First-principles data

1. trigonal SnAuSb (P3m1): PBEsol+D3(BJ) density of states within about 0.2 eV of the Fermi level 0.453 states/eV per atom, mean Fermi velocity 10.87 10⁵ m/s
2. rhombohedral Al₂Ca (R3̄m): LAK density of states within about 0.2 eV of the Fermi level 0.334 states/eV per atom
3. tetragonal Cd₄Au₃ (I4/mmm), in the Au₃Ag₄ lattice: MS-B86bl density of states within about 0.2 eV of the Fermi level 0.247 states/eV per atom
4. monoclinic Pd₂Pt₃Fe₄ (C2/m): r²SCAN density of states within about 0.2 eV of the Fermi level 0.624 states/eV per atom, spin polarisation near the Fermi level -62.91 %, largest spin moment on one atom 3.246 μB
5. CsCl-type AlRh, (001) in-plane biaxial strain of -1.5%: mBEEF density of states within about 0.2 eV of the Fermi level 0.293 states/eV per atom, mean Fermi velocity 5.263 10⁵ m/s, energy relative to the unstrained cell 7.230 meV/atom, mean in-plane stress, positive in tension -5.385 GPa
6. orthorhombic TaC (Cmcm): AM05 density of states within about 0.2 eV of the Fermi level 0.273 states/eV per atom, mean Fermi velocity 7.062 10⁵ m/s
7. tetragonal Cu₂USi₂ (P4/nmm): PBEsol+SOC density of states within about 0.2 eV of the Fermi level 1.462 states/eV per atom, largest spin moment on one atom 1.632 μB, largest orbital moment on one atom, in size 2.348 μB; vs experiment: Cu2USi2 (I4/mmm): ordered moment = 2 μB (for U, neutron powder diffraction)
8. trigonal CrMnSnO₆ (P312): GGA-PBEsol density of states within about 0.2 eV of the Fermi level 0.501 states/eV per atom, spin polarisation near the Fermi level 97.88 %, largest spin moment on one atom 2.672 μB
9. hexagonal NiPtFe₄ (P6/mmm), (0001) in-plane biaxial strain of +1%: GGA-PBEsol density of states within about 0.2 eV of the Fermi level 1.282 states/eV per atom, spin polarisation near the Fermi level 32.27 %, largest spin moment on one atom 1.920 μB, orbital moment of the most magnetic element 0.050 μB, energy relative to the unstrained cell 3.233 meV/atom, mean in-plane stress, positive in tension 4.645 GPa
10. Rh2Pt2Cu3 (C2/m), on the lattice of Co2Pt2Cu3: r²SCAN density of states within about 0.2 eV of the Fermi level 0.952 states/eV per atom
11. trigonal Ag₃Pt₆Ru (P3m1): HSE density of states within about 0.2 eV of the Fermi level 0.658 states/eV per atom
12. WIrO4 (Cmmm), -0.5% biaxial strain in the (100) plane: r²SCAN density of states within about 0.2 eV of the Fermi level 0.230 states/eV per atom, energy relative to the unstrained cell 1.241 meV/atom, mean in-plane stress, positive in tension -3.178 GPa
13. Ti2ZnN (P63/mmc), +1.12% shear strain between [0001] and [11-20]: r2SCAN-L density of states within about 0.2 eV of the Fermi level 0.538 states/eV per atom
14. tetragonal Zn₄FeSc₂Ge₂ (I4/mmm), in the Sc₂FeAl₄Ge₂ lattice: vdW-DF2 density of states within about 0.2 eV of the Fermi level 0.464 states/eV per atom, spin polarisation near the Fermi level -21.81 %, largest spin moment on one atom 2.274 μB
15. TaNbIr6 (P-6m2): TM density of states within about 0.2 eV of the Fermi level 0.333 states/eV per atom
16. rhombohedral ordered AlP₀.₈Sb₀.₂ (R3m), under uniaxial strain of +1.5% in the [0001] direction: WC density of states within about 0.2 eV of the Fermi level 0.049 states/eV per atom
17. cubic CmPt₂ (Fd3̄m): WC density of states within about 0.2 eV of the Fermi level 0.501 states/eV per atom, spin polarisation near the Fermi level -5.57 %, largest spin moment on one atom 6.647 μB
18. tetragonal Pd₈Hf (I4/mmm), under uniaxial strain of +2% in the [001] direction: GGA-PBEsol density of states within about 0.2 eV of the Fermi level 0.968 states/eV per atom, energy relative to the unstrained cell 2.299 meV/atom, uniaxial stress, positive in tension 2.252 GPa
19. tetragonal AgNb₃ (P4/nmm): HSE density of states within about 0.2 eV of the Fermi level 0.665 states/eV per atom
20. tetragonal ZrY₂O₂ (I4/mmm): PBEsol+U+SOC density of states within about 0.2 eV of the Fermi level 0.997 states/eV per atom
21. hexagonal Pd₆ScGe₂ (P6̄2m), in the ScPd₆Sn₂ lattice: GGA-PBEsol density of states within about 0.2 eV of the Fermi level 0.365 states/eV per atom, shear modulus (Hill average) 25.53 GPa, Young's modulus (Hill average) 70.68 GPa, elastic constant C11 147.2 GPa, elastic constant C12 111.3 GPa, elastic constant C13 78.47 GPa
22. trigonal ordered Sr₀.₅Ca₀.₅AuGa (P3̄m1), under uniaxial strain of -3% in the [0001] direction: GGA-PBEsol (remark: doubtful: the k-mesh, or the interpolation on it, may be too coarse) density of states within about 0.2 eV of the Fermi level 0.533 states/eV per atom
23. tetragonal PbAlBa₂S₆ (P4/mmm): SCAN+rVV10 density of states within about 0.2 eV of the Fermi level 0.654 states/eV per atom
24. orthorhombic PdNb₅TiTa (Immm), +2.4% strain along the [100] axis, no transverse cell relaxation: GGA-PBEsol density of states within about 0.2 eV of the Fermi level 1.317 states/eV per atom, energy relative to the unstrained cell 6.817 meV/atom, uniaxial stress, positive in tension 5.633 GPa
25. orthorhombic Pd₃Co₃Fe (Imm2), at 8 GPa: v2-sregTM density of states within about 0.2 eV of the Fermi level 0.664 states/eV per atom, spin polarisation near the Fermi level -63.29 %, largest spin moment on one atom 2.854 μB
26. monoclinic RuRbSe₂ (C2/c), at 1.5 GPa: r²SCAN density of states within about 0.2 eV of the Fermi level 0.686 states/eV per atom
27. tetragonal Ni₃Pt₄Co (I4/mmm), at 4.5 GPa: WC density of states within about 0.2 eV of the Fermi level 1.413 states/eV per atom, spin polarisation near the Fermi level -54.94 %, largest spin moment on one atom 1.864 μB
28. cubic ordered Mg₀.₂₅Cd₀.₇₅Te (Pm3̄m): DFT-LDA density of states within about 0.2 eV of the Fermi level 0.467 states/eV per atom
29. monoclinic Mo₆TaNb₂ (C2/m), under uniaxial strain of -4.5% in the [100] direction: HSE density of states within about 0.2 eV of the Fermi level 0.390 states/eV per atom
30. tetragonal ordered Mg₀.₄Cd₀.₆Se₀.₂Te₀.₈ (I4mm): r2SCAN-L density of states within about 0.2 eV of the Fermi level 0.252 states/eV per atom
31. rhombohedral AgSbTe₂: DFT-LDA density of states within about 0.2 eV of the Fermi level 0.293 states/eV per atom, mean Fermi velocity 7.245 10⁵ m/s
32. cubic TaTiBa₂O₆ (Fm3̄m): r2SCAN-L density of states within about 0.2 eV of the Fermi level 0.238 states/eV per atom